{"formula": "tungsten monocarbide (WC)", "sg": "Cmcm", "xc": "r2SCAN meta-GGA", "remark": "doubtful: it includes the strain energy of another functional's geometry", "formation energy per atom [eV/atom]": 0.34, "experiment": "WC (α, P-6m2): formation enthalpy = -9.67 kcal/mol (298.15 K)"}
{"formula": "MoB", "sg": "C2/c", "xc": "r2SCAN meta-GGA", "unit-cell parameter a [Å]": 3.151, "b [Å]": 8.499, "c lattice constant [Å]": 3.086}
{"formula": "In2Al2As3P", "sg": "Fmm2", "case": "neutral V(As) (site 2 of 2), 40-atom supercell, elemental reference states", "xc": "PET-OMAD-S (machine-learned potential)", "E_f [eV]": 2.68}
{"formula": "rock-salt ScS", "sg": "Fm-3m", "case": "(001) surface, 10.3 Å film", "xc": "DFT (PBEsol)", "electron work function [eV]": 2.88}
{"formula": "LaSbTe", "sg": "P4/nmm", "case": "(100) surface, 6.6 Å film", "xc": "DFT (PBE)", "remark": "doubtful", "electronic DOS in a window of about ±0.2 eV centered on the Fermi energy [states/eV per atom]": 0.909}
{"formula": "In4GaAlAs6", "sg": "P3m1", "case": "Sn(In) (site 3 of 4), substitution level 1/12", "xc": "PET-OMat-S (machine-learned potential)", "substitution energy E_sub [eV]": 0.44}
{"formula": "AlBSbP", "sg": "I212121", "xc": "DFT (PBEsol)", "V/N [Å³ per atom]": 19.0}
{"formula": "tetralithium silicate (Li4SiO4)", "sg": "P-1", "xc": "HSE06+D3(BJ)", "calculated widest band gap in the vicinity of the Fermi level [eV]": 6.523, "calculated HOMO-LUMO energy gap ΔE_HL [eV]": 6.523}
{"formula": "Nb4P4SeS3", "sg": "C2", "xc": "PET-MAD-S 1.6 (machine-learned potential)", "incompressibility [GPa]": 131}
{"formula": "GaAl2", "sg": "C2/m", "case": "(100) surface, 7.0 Å film", "xc": "DFT (PBE)", "electron work function [eV]": 3.78}
{"formula": "CaMgTe2", "sg": "P3m1", "case": "(11-20) facet, thickness t = 4.7 Å", "xc": "LAK", "IP [eV]": 5.70}
{"formula": "calcium zirconium sulfide (CaZrS3)", "sg": "R32", "xc": "DFT (PBE)", "incompressibility [GPa]": 66}
{"formula": "Cu3Au-type Ag3Au", "xc": "DFT (PBE)", "incompressibility [GPa]": 102}
{"formula": "Na3YIn2S6", "sg": "C2/m", "xc": "DFT-LDA", "energy of mixing ΔE_mix (reference states: NaInS2 and NaYS2, both in space group R-3m) [meV/atom]": 25.44}
{"formula": "Mn2PtNi", "sg": "Pmmm", "case": "(110) facet, thickness t = 8.3 Å", "xc": "DFT-LDA", "remark": "doubtful", "specific surface energy [J/m2]": 2.49}
{"formula": "PtPdTe4", "sg": "P2/m", "case": "neutral Te vacancy (next to 2 Pd and 1 Pt), 24-atom cell, from the pure elements", "xc": "DFT (PBE)", "remark": "doubtful: it includes the strain energy of another functional's geometry", "E_f [eV]": 1.22}
{"formula": "CuPt-ordered Ga0.5Al0.5As", "case": "(11-20) facet, thickness t = 4.0 Å", "xc": "DFT-LDA", "specific surface energy [J/m2]": 0.71}
{"formula": "AlGa3SbAs3", "sg": "R3m", "xc": "GFN1-xTB (tight binding)", "incompressibility [GPa]": 58}
{"formula": "CuInW2O8", "sg": "C2/c", "xc": "CHGNet 0.3.0 (machine-learned potential)", "V/N [Å³ per atom]": 12.3, "experiment": "volume = 11.68 Å³/atom (diffraction)"}
{"formula": "Si6Ge5Sn", "sg": "P3m1", "case": "neutral V(Si) (site 2 of 6), 36-atom supercell, elemental reference states", "xc": "r2SCAN meta-GGA", "remark": "doubtful", "E_f [eV]": 0.47}
{"formula": "AuSn4", "sg": "C2/c", "case": "neutral O interstitial, 30-atom cell", "xc": "r2SCAN meta-GGA", "electronic DOS in a window of about ±0.4 eV centered on the Fermi energy [states/eV per atom]": 0.368}
{"formula": "ZrMoS4", "sg": "P-6m2", "case": "As(S) (next to 3 Zr), doped with 25% arsenic", "xc": "DFT (PBE)", "electronic DOS in a window of about ±0.4 eV centered on the Fermi energy [states/eV per atom]": 0.281}
{"formula": "hexagonal molybdenum monophosphide", "case": "(11-20) facet, thickness t = 4.9 Å", "xc": "DFT (PBE)", "specific surface energy [J/m2]": 2.18}
{"formula": "ZrGa2-type TiAl2", "case": "(100) facet, thickness t = 5.9 Å", "xc": "MACE-MPA-0 (machine-learned potential)", "specific surface energy [J/m2]": 1.70}